With MS2, we obtain for NiAs-type NbS (P63/mmc) (+1% biaxial strain in the (0001) plane) a volume per atom of 16 Å³/atom. Experimentally, unstrained NbS (P63/mmc) has a volume of 15.42 Å³/atom (diffraction). With PBE, we obtain for Zn3InGaO6 (R3m) (at 15 GPa) a volume per atom of 11 Å³/atom. With PBE, we obtain for Cd₂SO (P4/mmm, No. 123) (+1% biaxial strain in the (110) plane) a volume per atom of 18 Å³/atom. Calculations on ordered Sn₀.₂₅Si₀.₇₅ (R3, No. 146) with PET-OMAD-S (machine-learned potential) yield a volume per atom of 23 Å³/atom. Calculations on Sc₃HfN₄ (Pm-3m, No. 221) (+1.5% uniaxial strain along [001]) with revPBE yield a volume per atom of 12 Å³/atom. Calculations on Co3NiSi8 (Cmmm) (+0.8% biaxial strain in the (001) plane) with PET-MAD-S 1.6 (machine-learned potential) yield a volume per atom of 13 Å³/atom. With r2SCAN+D3(BJ), we obtain for B₂NP (P3m1, No. 156) a volume per atom of 10 Å³/atom. Calculations on Zn₄CuMgO₆ (P3m1, No. 156) with PBE yield a volume per atom of 12 Å³/atom. With LDA, we obtain for Zn3S2Se (P3m1) a volume per atom of 20 Å³/atom. With WC, we obtain for simple cubic antimony (at 4.5 GPa) a volume per atom of 27 Å³/atom. Experiment gives Sb (Pm-3m) at ambient pressure a volume of 31.55 Å³/atom (diffraction). Calculations on SbO (Pm-3m, No. 221) with LDA yield a volume per atom of 16 Å³/atom. With PET-MAD-S 1.6 (machine-learned potential), we obtain for PbK₂ClF₆ (Fm-3m, No. 225) a volume per atom of 21 Å³/atom.